Compound  Symmetry  Case  measured  Theory  Remark  Result
MoN  P6₃/mmc, #194  -  -  PBE  -  density of states within about 0.2 eV of the Fermi level 0.384 states/eV per atom
trigonal Te  P3₁21, #152  +1.6% (0001) biaxial strain  -  PBE+D3  -  lowest optical phonon at the zone centre (negative if imaginary) 80.18 cm⁻¹
HfZrGe₂O₈  I4̄, #82  +3% (001) biaxial strain  -  SevenNet-l3i5+D3(BJ) (machine-learned potential)  -  energy relative to the unstrained cell 23.98 meV/atom; mean in-plane stress, positive in tension 11.81 GPa
BaFe₂P₂  I4/mmm, #139  -  -  PBE  -  density of states within about 0.2 eV of the Fermi level 0.512 states/eV per atom
Pd₃Au  I4/mmm, #139  -  -  PET-OMat-S (machine-learned potential)  -  volume 15.9 Å³/atom
NiAs-type MgTe  -  -  MgTe (zincblende, F-43m): band gap 3.4 eV (direct, low temperature)  PBEsol  -  calculated smallest direct gap 1.972 eV
Ag2In2Si  Cm  at 8 GPa  -  PBEsol  -  lattice constant a 9.393 Å; lattice constant b 4.072 Å; lattice constant c 6.600 Å; density 8.870 g/cm³; mean distance to the nearest neighbour 2.826 Å; shortest distance from In to its first shell of neighbours 2.844 Å
Ni₄SiGe₃  Pmn2₁, #31  -3% [001] uniaxial strain  -  PET-OMat-S (machine-learned potential)  -  volume 13.2 Å³/atom
CdSnO₂  P4mm, #99  -  -  LDA (VWN)  doubtful  hole mass (harmonic mean over directions) 0.757 m_e
LuInO₃  R3̄, #148  -  -  SevenNet-0 (machine-learned potential)  -  volume 13.5 Å³/atom
Sn₉Ge₃O₁₆  C222, #21  -  -  SCAN  doubtful: it includes the strain energy of another functional's geometry  formation energy -1.59 eV/atom
AlScFe₂O₆  R3, #146  -  -  mBJ  doubtful  hole mass (harmonic mean over directions) 4.553 m_e
SnZnO₂  R3̄m, #166  at 12 gigapascals  -  LDA  -  density of states within about 0.2 eV of the Fermi level 0.132 states/eV per atom
4H-ZnS  P6₃mc, #186  -  -  r2SCAN  doubtful: it includes the strain energy of another functional's geometry  energy relative to the R3m structure 0.65 meV/atom
Pt₂PdNiGe₄  Pm, #6  at 3 gigapascals  -  WC  -  density of states within about 0.2 eV of the Fermi level 0.293 states/eV per atom
B2 TiFe  -  -  -  PBEsol  without LO-TO splitting  highest zone-center phonon frequency 252 cm-1
HCrO₂  Pmn2₁, #31  -  -  MACE-MPA-0 (machine-learned potential)  not the ground state  energy relative to the Cmcm structure -44.35 meV/atom
B2 RuAl  -  -  shear modulus 106 GPa (polycrystal, experimental column of Table 8), Young's modulus 267 GPa (B2), Poisson's ratio 0.28 (polycrystal, experimental column of Table 8)  SevenNet-0 (machine-learned potential)  -  shear modulus (Hill average) 57.54 GPa; Young's modulus (Hill average) 155.8 GPa; elastic constant C11 241.2 GPa; elastic constant C12 144.9 GPa; elastic constant C44 64.84 GPa; Poisson's ratio (Hill average) 0.353
Nb₂CN  C2/m, #12  +3% [100] uniaxial strain  -  r2SCAN  -  lattice constant a 14.12 Å; lattice constant b 3.131 Å; lattice constant c 6.293 Å; density 7.813 g/cm³; mean distance to the nearest neighbour 2.181 Å; shortest distance from N to its first shell of neighbours 2.151 Å
FeSe  -  2D slab, in-plane ε_xx = ε_yy = +1%  -  PBEsol  doubtful  mean distance to the nearest neighbour 2.287 Å; height between the outermost atoms 2.744 Å; shortest distance from Fe to its first shell of neighbours 2.287 Å; longest distance from Fe to its first shell of neighbours 2.588 Å
AuCuSn₂  Pnnm, #58  (100) in-plane biaxial strain of +3%, no out-of-plane cell relaxation  -  PBE+D3(BJ)  -  density of states within about 0.2 eV of the Fermi level 0.350 states/eV per atom; energy relative to the unstrained cell 21.53 meV/atom; mean in-plane stress, positive in tension 5.004 GPa
Hf₂ZrGeO₈  P2/m, #10  -0.5% (001) biaxial strain  -  HSE06@PBE  -  calculated smallest direct gap 4.437 eV
LuGaSn  Imma, #74  at 4.5 gigapascals  -  PBE  -  calculated band gap 0.00 eV
Zn₂SSe  Cm, #8  +1% (100) biaxial strain  -  HSE06@PBE  -  calculated smallest direct gap 2.715 eV